[SevenNet-0 (machine-learned potential)] Al3 Re1 U2 (space group P63/mmc): V/N = 18.2 Å³ per atom
[r²SCAN] Cd2 Cs1 Pb1 Rb1 Se4 (space group Cm): V/N = 32.6 Å³ per atom
[MACE-MPA-0 (machine-learned potential)] Sr2AlInBi4 (space group Pmma): V/N = 31.1 Å³ per atom
[BEEF-vdW] K2MgH4 (space group I4/mmm): V/N = 16.3 Å³ per atom; vs measured: volume 15.82 Å³/atom (diffraction)
[r²SCAN] As4 Ga4 Hg1 S1 (space group R3m): V/N = 23.3 Å³ per atom
[WC] chalcopyrite copper aluminum selenide: V/N = 21.9 Å³ per atom; vs measured: volume 21.54 Å³/atom (diffraction)
[SevenNet-l3i5 (machine-learned potential)] Cr1 Li1 Se2 (space group R-3m): V/N = 18.8 Å³ per atom
[MEAM (force field)] Cu6 Pt1 (space group R-3m): V/N = 12.1 Å³ per atom
[PET-OMAD-S (machine-learned potential)] Al6 As1 N5 (space group P31m): V/N = 12.0 Å³ per atom
[EAM (force field)] Ta1 W3 (space group Immm): V/N = 16.3 Å³ per atom
[PBEsol] In1 Mn1 (space group P4/mmm): V/N = 16.3 Å³ per atom
[r²SCAN] As4 Ca1 Ni1 Pd1 Sr1 (space group P1): V/N = 20.5 Å³ per atom
[PET-MAD-S 1.6+D3(BJ) (machine-learned potential)] Br2 Cl4 Rb2 Zr1 (space group I4/m): V/N = 30.3 Å³ per atom
[PBEsol] Be3 Cd2 Se3 Te3 Zn1 (space group P31m): V/N = 23.9 Å³ per atom
[r²SCAN] Co4 Cu2 Pd1 Pt1 (space group P4/mmm): V/N = 12.3 Å³ per atom
[PET-OMat-S (machine-learned potential)] Ir4Ru (space group I4/m): V/N = 14.3 Å³ per atom